Calculated properties

| Formula | Symmetry | System | Functional | Remark | Volume per atom [A^3/atom] | experimental value |
|---|---|---|---|---|---|---|
| hexagonal YH3O3 | P6_3 | - | SevenNet-0 (machine-learned potential) | doubtful | 9 | YH3O3 (P63/m): volume 8.59 Å³/atom (diffraction) |
| trigonal ordered SnS0.5Se1.5 | P-3m1 | ordered P-3m1 structure with 25% unlike-atom pairs | PBEsol+D3(BJ) | doubtful: it relaxed to a cell whose proportions differ from the given one's by over 8% | 23 | - |